Q: What does r²SCAN+D3(BJ)+SOC give for the point defect Sb_Sn (site 2 of 2) in tetragonal TiPd12Sn3 in P4/mmm (site fraction 1/6) (remark: doubtful: it includes the strain energy of another functional's geometry)?
A: The substitution energy is 0.5 eV.

Q: What does PET-MAD-S 1.6 (machine-learned potential) give for imiterite (Ag2HgS2) in P2_1/c?
A: The volume is 21 Å³ per atom.
In experiments on it, the volume is 20.34 Å³/atom (diffraction).

Task: estimate the HSE06 result for trigonal Al2WO6 (11-20) in P-31m (4.8 Å slab).
Answer: surface energy 1.1 J/m²

Q: What does PBEsol give for rhombohedral FeCuO3 (0001) in R-3 (18.2 Å slab) (remark: not the ground state)?
A: The work function is 5.3 eV.